Computed values

* monoclinic iodine pentafluoride (Cm): vdW-DF-cx mean atomic volume 17.5 Å³/atom [experiment: IF5 (C2/c): volume = 15.91 Å³/atom (diffraction)]
* monoclinic Rb3Cu8S6 (C2/m): PBE mean atomic volume 19.8 Å³/atom [experiment: volume = 19.62 Å³/atom (diffraction)]
* KPtSb (P63/mmc): r²SCAN+rVV10 mean atomic volume 29.5 Å³/atom
* UB2 (P6/mmm): PBE mean atomic volume 11.0 Å³/atom [experiment: volume = 11.28 Å³/atom (diffraction)]
* TiNbB4 (P6/mmm): r2SCAN mean atomic volume 8.9 Å³/atom
* tetragonal LiLuTe2 (I4_1/amd): r²SCAN+rVV10 mean atomic volume 27.6 Å³/atom
* LaPd (Fm-3m): r2SCAN mean atomic volume 27.4 Å³/atom
* monoclinic potassium tetrasilicate (C2): r²SCAN+rVV10 mean atomic volume 15.7 Å³/atom [experiment: K2Si4O9 (P63/m): volume = 12.00 Å³/atom (diffraction)]
* hexagonal Gd3Sc3Pd2Ge (P-62m): PBE mean atomic volume 23.5 Å³/atom
* Heusler Co2FeGe (Fm-3m): r2SCAN mean atomic volume 11.6 Å³/atom
* tetragonal copper(I) vanadate (I-42m): r²SCAN+U mean atomic volume 11.5 Å³/atom
* monoclinic Pd9P (Cm): r2SCAN mean atomic volume 15.4 Å³/atom
* tetragonal MgCoGe (P4/nmm): r2SCAN mean atomic volume 15.2 Å³/atom
* gamma-VH2 (Fm-3m): PBE mean atomic volume 6.2 Å³/atom [experiment: volume = 6.49 Å³/atom (diffraction)]
* monoclinic Li2NiO3 (C2/m): r2SCAN mean atomic volume 7.9 Å³/atom
* Th3Si5 (P-62m): r²SCAN+rVV10 mean atomic volume 21.7 Å³/atom
* triclinic Zn2P2SeS5 (P-1): HSE06+D3 mean atomic volume 19.3 Å³/atom
* Zn2ZrGe4O12 (P4/nbm): r2SCAN mean atomic volume 11.5 Å³/atom
* hexagonal Ba3BiBO3 (P6_3/mmc): r²SCAN+rVV10 mean atomic volume 24.9 Å³/atom
* rhombohedral Y2Rh3Ge (R-3m): r2SCAN mean atomic volume 17.7 Å³/atom
* tetragonal K4Ru4Zn2As5 (I4/mmm): r²SCAN+rVV10 mean atomic volume 21.2 Å³/atom
* tetragonal Be2Ga2S5 (P-4): r²SCAN+rVV10 mean atomic volume 18.1 Å³/atom
* tetragonal LaMgSb (I4/mmm): r2SCAN mean atomic volume 28.2 Å³/atom
* orthorhombic RbKAl2Si2 (Pmma): r2SCAN mean atomic volume 26.1 Å³/atom